First-principles data

Task: estimate the DFT (PBEsol) result for Li9Al4 (P-1).
Answer: density of states within about 0.4 eV of the Fermi level 0.258 states/eV per atom

Q: What does PET-OMat-S+D3(BJ) (machine-learned potential) give for AlIn3Ga2Se4S2 (Cm, #8)?
A: The volume is 25.9 Å³/atom.

Q: What does PBE0@PBE give for a nanosheet of SnPtS2Se2 (P2/m, #10) (2 monolayers)?
A: The ionization potential is 6.48 eV.

Task: estimate the MACE-MPA-0+D3(BJ) (machine-learned potential) result for a N-for-S substitution in Cs4SnS4 (P-43m, #215) (1/16 substitution).
Answer: substitution energy 4.17 eV

Task: estimate the DFT (PBE) result for Si7GeC3Sn3 (Cm, #8).
Answer: volume 18.5 Å³/atom

Task: estimate the DFT (r2SCAN) result for N substituting for O (site 4 of 4) in MgZn2O3 (Pmm2) (1 in 24).
Answer: net spin moment of the cell 1 μB and largest spin moment on one atom 0.585 μB

Task: estimate the optB88-vdW result for In3Al2As4Sb (Cm, #8) (remark: doubtful: it includes the strain energy of another functional's geometry).
Answer: formation energy -0.28 eV/atom

Task: estimate the SCAN result for SnGeSi (P3m1).
Answer: density of states within about 0.4 eV of the Fermi level 0.067 states/eV per atom

Task: estimate the DFT (PBE) result for a Ti-for-Mo substitution (site 2 of 2) in VMoN2 (P-3m1, #164) (1/8 substitution).
Answer: lattice constant a 5.621 Å, lattice constant c 5.485 Å, mean distance from the doped site to its 6 nearest neighbours 2.091 Å and change in volume per atom -0.311 %

Task: estimate the hybrid DFT (HSE06) result for Ge2ScBiSb2Te8 (R3m, #160) (remark: doubtful: it includes the strain energy of another functional's geometry).
Answer: energy of mixing from GeBiSbTe4 and GeScSbTe4 in the R3m structure 6.460 meV/atom

Task: estimate the rev-vdW-DF2 result for 1T-TiS2 (with +1% equibiaxial strain applied parallel to (0001)).
Answer: lattice constant a 3.417 Å and lattice constant c 5.612 Å
When unstrained TiS2 (1T, P-3m1) is measured, a = 3.405, c = 5.699 Å.

Q: What does DFT (PBEsol) give for TaMo2N3 (Pmm2, #25)?
A: The density of states within about 0.4 eV of the Fermi level is 0.435 states/eV per atom.

Task: estimate the hybrid DFT (HSE06) result for the (0001) α-quartz SiO2 surface (5.5 Å thick film).
Answer: theoretical smallest direct gap 5.142 eV
Experiment gives bulk SiO2 (P42/mnm) an optical gap of 8.75 eV (single crystal, 290 K, optical absorption threshold).

Q: What does SevenNet-0 (machine-learned potential) give for the (001) wolframite-type ZnWO4 surface (10.0 Å thick film)?
A: The surface energy is 0.92 J/m2.

Q: What does HSEsol give for a neutral vacancy on the Se sublattice (next to 2 Mo and 1 W) in ordered W0.5Mo0.5Se2 (Pmma, #51) (cell size N_atoms = 24)?
A: The theoretical widest gap near the Fermi level is 0.781 eV and the theoretical gap between filled and empty levels is 0.781 eV.
Measurements on W0.5Mo0.5Se2 (monolayer, P63/mmc) find an optical gap of 1.57 eV (monolayer, 300 K, photoluminescence).

Task: estimate the DFT (PBE) result for the (10-10) ScVC2 surface (R-3m, #166) (4.4 Å thick film).
Answer: surface energy 2.82 J/m2

Task: estimate the rev-vdW-DF2 result for a Zn-for-Al substitution (site 1 of 3) in NbWAl6 (Cmmm, #65) (1/24 substitution).
Answer: density of states within about 0.4 eV of the Fermi level 0.270 states/eV per atom

Task: estimate the WC result for Sc4AlInN6 (Pm, #6) (remark: doubtful).
Answer: electron effective mass 0.39 m_e

Q: What does DFT-LDA give for the (010) TaW3Si8 surface (Cmmm, #65) (11.8 Å thick film)?
A: The theoretical band gap is 0.00 eV.

Task: estimate the DFT (PBEsol) result for ordered Cs0.75Rb0.25Cl (Pm-3m, #221).
Answer: volume 39.8 Å³/atom

Q: What does HSE06@PBE give for the (11-20) AlB2P2Sb surface (P3m1, #156) (7.2 Å thick film)?
A: The ionization potential is 5.20 eV.

Q: What does DFT (PBEsol) give for Sc2In2AlGaN6 (Cm, #8) (remark: doubtful: the cell and its end members may not have kept one structure)?
A: The energy of mixing from ScInAlN3 and ScInGaN3 in the Cm structure is 2.873 meV/atom.

Q: What does DFT-LDA give for the (110) ZrTi2N3 surface (I4/mmm, #139) (4.4 Å thick film) (remark: doubtful: it includes the strain energy of another functional's geometry)?
A: The surface energy is 1.80 J/m2.

Task: estimate the DFT (r2SCAN) result for GaAlP2 (P3m1).
Answer: volume 20.4 Å³/atom

Task: estimate the DFT (PBEsol) result for a neutral Au-on-Fe antisite (next to 8 Fe and 4 Pt) in Fe6PtAu (P4/mmm) (32-atom cell, from the pure elements).
Answer: formation energy 0.24 eV

Q: What does LAK give for S substituting for P (next to 4 Ga) in InGa2P2As (P3m1) (1 in 8) (remark: doubtful)?
A: The net spin moment of the cell is 0.444 μB and the largest spin moment on one atom is 0.050 μB.

Q: What does DFT (PBE) give for ordered Sc0.75Al0.25N (Pmmm, #47)?
A: The bulk modulus is 206 GPa.

Task: estimate the DFT (PBEsol) result for CaMgO4 (P21/c).
Answer: volume 11.0 Å³/atom

Q: What does DFT (PBEsol) give for the (100) Al3As2Sb surface (Imm2, #44) (6.2 Å thick film)?
A: The mean distance to the nearest neighbour is 2.485 Å, the distance between the film's outermost nuclei is 4.810 Å and the shortest distance between two atoms is 2.434 Å.

Task: estimate the rev-vdW-DF2 result for a Cl-for-S substitution (site 3 of 4) in HfSnS4 (P3m1, #156) (1/16 substitution).
Answer: substitution energy -0.09 eV

Task: estimate the DFT (PBEsol) result for Li2AlInSe4 (I-4).
Answer: volume 24.5 Å³/atom

Q: What does PW91 give for the (10-10) ordered Ge0.75Si0.25 surface (P63mc, #186) (13.9-Å-thick slab passivated with hydrogen)?
A: The ionization potential is 4.43 eV.